LiBr (lithium bromide) (space group P6$_{3}$/mmc, no. 194) was studied in GLLB-SC, where its theoretical lowest direct bandgap equals 8.262 eV. When LiBr (Fm-3m) is measured, the band gap is 7.6 eV.
Within HSE06@PBE, Hf$_{5}$S$_{2}$Se$_{8}$ (space group P$\bar{3}$m1, no. 164) (+1.5% (0001) biaxial strain) is found to have a theoretical lowest direct bandgap of 2.147 eV.